Formula & Space group & System & Theory & Remark & Result & lab value \\
\hline
Ru$_{2}$W & No. 164 & - & RPBE & - & DOS near E$_{F}$ (about ±0.2 eV) 0.961 states/eV per atom; average v$_{F}$ 3.666 10⁵ m/s & - \\
SnGe & P63mc & - & r2SCAN & - & single-crystal elastic constant C44 29.32 GPa; polycrystalline Poisson's ratio ν (Hill average) 0.230; empirical-model Hv 5.463 GPa; longitudinal acoustic velocity (polycrystalline average) 4.319 km s⁻¹; aggregate shear-wave velocity V$_{S}$ 2.558 km s⁻¹; Debye temperature derived from elastic moduli 275.4 K & - \\
half-Heusler yttrium platinum antimonide & - & - & r2SCAN & - & calculated minimum vertical band gap 0.444 eV & band gap 0.16 eV (high-temperature resistivity) \\
Ge$_{2}$O$_{6}$Zr & No. 71 & - & PBE & - & m$_{e}$* 0.23 m0 & - \\
BaSrZr2O6 & Amm2 & - & r2SCAN & doubtful: it includes the strain energy of another functional's geometry & E$_{f}$ -3.61 eV/atom & - \\
BiCdClO$_{2}$ & No. 11 & under uniaxial strain of -0.5% in the [001] direction & PBE+D3(BJ) & - & volume per atom 19.1 Å3/atom & unstrained BiCdClO2 (P21/m): volume 18.65 Å³/atom (293 K, diffraction) \\
BiCaLi & No. 216 & - & r2SCAN & - & volume per atom 31.6 Å3/atom & - \\
Ba$_{2}$CoMnO$_{6}$ & No. 123 & - & PBEsol & - & magnetization M 0.55 μB/atom & - \\
GaSSeTl & No. 160 & - & SevenNet-l3i5 (machine-learned potential) & - & volume per atom 23.7 Å3/atom & - \\
Ca3BPO3 & P63/mmc & - & PBEsol & without LO-TO splitting & maximum zone-center phonon frequency (no LO-TO splitting) 1294 1/cm & - \\
HfGeO4 & Cmmm & - & BLYP & - & static dielectric constant ε$_{0}$ 22.4 & - \\
GaLi$_{2}$Mn$_{3}$O$_{8}$ & No. 166 & +0.75% shear deformation between [11$\bar{2}$0] and [0001] & r2SCAN & - & magnetization M 0.57 μB/atom & - \\
O$_{2}$SnZn & No. 129 & - & LDA & - & volume per atom 14.2 Å3/atom & - \\
zinc blende indium antimonide & No. 216 & - & PBEsol & - & volume per atom 34.7 Å3/atom & volume 33.85 Å³/atom (diffraction) \\
Al$_{9}$CaPt$_{2}$ & No. 191 & under biaxial strain of -1% in the (0001) plane & PBE & - & E(ε) − E(0) 2.550 meV/atom; mean in-plane stress σ$_{∥}$ (positive = tensile) -2.160 GPa & - \\
3C-silicon carbide & No. 216 & under biaxial strain of +1% in the (001) plane & PBEsol & - & min. optical phonon freq. at Γ (imag. as negative) 773.0 1/cm; mean high-frequency relative permittivity 7.109; long-wavelength refractive index n$_{∞}$ averaged over polarisation directions 2.666; optical birefringence (extraordinary minus ordinary) -0.013 & unstrained SiC (3C, F-43m): electronic permittivity 6.52 (index squared extrapolated to zero photon energy, refractive index extrapolation); unstrained SiC (zincblende, F-43m): refractive index 2.6; unstrained SiC (α (4H or 6H)): size of the birefringence 0.043 (single crystal, at 589 nm) \\
BiSe3 & P4/mmm & - & PBE+D3(BJ) & - & density ρ 7.291 g cm⁻³; average nearest-neighbour interatomic distance 2.750 angstrom; lattice constant a 2.995 angstrom; unit cell dimension c 11.32 angstrom; average Bi-site bond length (6 nearest neighbors) 2.994 angstrom & - \\
GaN$_{3}$ScY & No. 156 & - & PET-OMAD-S (machine-learned potential) & without LO-TO splitting & maximum zone-center phonon frequency (no LO-TO splitting) 627 1/cm & - \\
O$_{9}$Pb$_{3}$SnTi$_{2}$ & No. 99 & - & PBE & - & m$_{e}$* 0.52 m0 & - \\
CCd$_{2}$In & No. 63 & - & MACE-MPA-0 (machine-learned potential) & - & min. optical phonon freq. at Γ (imag. as negative) -25.97 1/cm & - \\
Mo$_{2}$S$_{3}$Te$_{5}$W$_{2}$ & No. 6 & under uniaxial strain of +0.75% in the [100] direction & r2SCAN+D3(BJ) & - & hole eff. mass (directional harmonic avg.) 1.685 m0; E(ε) − E(0) 0.553 meV/atom; uniaxial stress σ (positive in tension) 1.103 GPa & - \\
O$_{7}$Sc$_{2}$Ti$_{2}$ & No. 12 & +1.5% equibiaxial strain in (010), other strain components zero & PBEsol & - & E(ε) − E(0) 5.862 meV/atom; mean in-plane stress σ$_{∥}$ (positive = tensile) 5.048 GPa & - \\
Pb5C4Ge & R3m & - & PET-MAD-S 1.6 (machine-learned potential) & - & single-crystal elastic constant C44 24.09 GPa & - \\
Cd$_{2}$Se$_{3}$Zn & No. 119 & under biaxial strain of -3% in the (001) plane & PBE & - & hole eff. mass (directional harmonic avg.) 0.154 m0; E(ε) − E(0) 8.775 meV/atom; mean in-plane stress σ$_{∥}$ (positive = tensile) -1.641 GPa & - \\